DFT results

crystal, symmetry, system, method, remark, result, lab value
2H-MoSe2, -, at 1 GPa, DFT (r2SCAN), -, theoretical bandgap energy 0.9 eV, "MoSe2 (P63/mmc) at ambient pressure: band gap 1.06 eV (single crystal, indirect, photocurrent spectroscopy)"
Ga5Al3Se8, P3m1, +1% biaxial strain in the (0001) plane, PBE+D3(BJ), -, lowest q = 0 optical phonon frequency ν_opt (minus sign if imaginary) 13.54 cm-1, -
rhombohedral Zr2Cr6Fe11, R-3m, -, DFT (PBE), -, largest single-site spin moment (m_max) 1.930 Bohr magnetons, -
tetragonal YTaO4, P-4m2, at 6 GPa, GW (G₀W₀@PBE), -, theoretical bandgap energy 3.6 eV, YTaO4 (phase not stated) at ambient pressure: optical gap 5.2 eV (luminescence excitation spectrum)
orthorhombic MnFe2, Cmmm, "(001) biaxial strain, ε = +1.5%", DFT (PBE), -, D(E) averaged from about 0.2 eV below to about 0.2 eV above EF 1.141 states/eV per atom; spin polarisation near the Fermi level 50.53 %; largest single-site spin moment (m_max) 2.302 Bohr magnetons; strain energy per atom 6.051 meV atom⁻¹; half-trace of the in-plane stress tensor (compression negative) 5.589 GPa, -
rhombohedral GaBAs2, R3m, -, PET-MAD-S 1.6 (machine-learned potential), -, formation energy from the elements -0.1 eV/atom, -
trigonal Zn4Se3Te, P3m1, -, DFT (LDA), -, formation energy from the elements -0.6 eV/atom, -
LiNbO3-type InFeO3, -, "(11-20) biaxial strain, ε = +2%", DFT (PBEsol), not the ground state; doubtful, V/N 11 Å³ per atom, "unstrained InFeO3 (P63/mmc): volume 11.67 Å³/atom (296 K, diffraction)"